Calculated properties

1. LiHfRhPb in F-43m: LDA electron effective mass 2.62 m0
2. LuYTl2Te3S in Pm, on the lattice of LaYTl2Te3S: RS-DDH computed band gap 1.69 eV
3. TaNb₂W₂Ti in Cmmm: PET-OMAD-S (machine-learned potential) enthalpy of formation 0.00 eV/atom
4. WFe₃ in Pm-3m: PBEsol computed band gap 0.00 eV
5. Mg3PtAu2 in P4/mmm: PBEsol enthalpy of formation -0.66 eV/atom
6. LaNi₃Cu₂ in P6/mmm: PBEsol ρ_0λ along c 10.31 10⁻¹⁶ Ω m²
7. KLi₂P in R-3m: LMBJ directionally averaged hole effective mass (harmonic mean) 0.652 m0
8. ordered GaP₀.₂As₀.₂Sb₀.₆ in R3m: r2SCAN mean atomic volume 25.9 Å^3/atom
9. CdHgZn2Te4 in I-4: r2SCAN electron effective mass 0.07 m0
10. Li2MgSiSe4 in I-4: LDA enthalpy of formation -0.97 eV/atom
11. Fe₃Ir in Pm-3n: r2SCAN-L computed band gap 0.00 eV
12. TlAlS₂ in I4/mcm: AM05 enthalpy of formation -0.80 eV/atom
13. MgZn4O5 in I-4m2: PBE0-1/3+SOC (remark: without LO-TO splitting) highest phonon wavenumber at q = 0 (without LO–TO splitting) 646 cm⁻¹
14. Y2GaCu3O6 in C2/m: HSE06 mean atomic volume 13.8 Å^3/atom
15. ZnCdSe2 in Cm, at 1 GPa: PET-MAD-S 1.6+D3(BJ) (machine-learned potential) mean atomic volume 24.7 Å^3/atom
16. EuGe2-type CaSi2 in P-3m1: TPSS mean atomic volume 21.5 Å^3/atom; vs measured: volume = 22.25 Å³/atom (diffraction)